Computed values

Experimentally, MnO2 (P42/mnm) has a volume of 9.26 Å³/atom (diffraction). According to r2SCAN+rVV10, MnO2 in R-3m has a volume of 10 Å³/atom.
At the r2SCAN+U level, RaCrSi2O6 in P4/mmm shows a volume of 15 Å³/atom.
According to DFT-r2SCAN, BaInPbH in P3m1 has a volume of 28 Å³/atom.
According to r2SCAN+rVV10, CsRb2KS4 in P31m has a volume of 34 Å³/atom.
At the r2SCAN+U level, MnMo2O4 in Fd-3m shows a volume of 13 Å³/atom.
According to r2SCAN+U, NaYFe2O4 in C2/m has a volume of 13 Å³/atom.
According to DFT-r2SCAN, Rb2CdSnO4 in I-4 has a volume of 19 Å³/atom.
At the DFT-r2SCAN level, ordered RuTe0.5Se1.5 in R-3 shows a volume of 19 Å³/atom.
In experiments on Rb2PtI6 (Fm-3m), the volume is 39.20 Å³/atom (diffraction). According to DFT-PBE, Rb2PtI6 in Fm-3m has a volume of 43 Å³/atom.
At the DFT-r2SCAN level, Rb3RhO3 in Cmcm shows a volume of 22 Å³/atom.
According to DFT-r2SCAN, Cs3Ag3P2 in Cmcm has a volume of 32 Å³/atom.
At the vdW-DF3-opt2 level, DyAgS2 in R-3m shows a volume of 21 Å³/atom.
According to r2SCAN+rVV10, RbGaBr4 in I41/a has a volume of 35 Å³/atom.
Measurements on NiS (R3m) find a volume of 13.96 Å³/atom (diffraction). According to DFT-r2SCAN, NiS in F-43m has a volume of 16 Å³/atom.
At the HSEsol level, RaCd2As2 in I4/mmm shows a volume of 26 Å³/atom.
At the DFT-HSE06 level, sulvanite Cu3NbSe4 in P-43m shows a volume of 24 Å³/atom.
According to r2SCAN0, LiBeF3 in C2/c has a volume of 9 Å³/atom.
According to r2SCAN+rVV10, BaSr2TiS5 in I4/mcm has a volume of 25 Å³/atom.
According to DFT-r2SCAN, Mn2Fe2Se5 in C2 has a volume of 25 Å³/atom.
According to r2SCAN+rVV10, AgBI4 in Aea2 has a volume of 36 Å³/atom.
At the r2SCAN+rVV10 level, wurtzite MgSe shows a volume of 26 Å³/atom.
At the r2SCAN+rVV10 level, GaSeBr in Pnnm shows a volume of 27 Å³/atom.
At the r2SCAN+rVV10 level, CeBiNSe2 in P4/nmm shows a volume of 24 Å³/atom.
At the r2SCAN+rVV10 level, La4Sn2ICl3 in P3m1 shows a volume of 33 Å³/atom.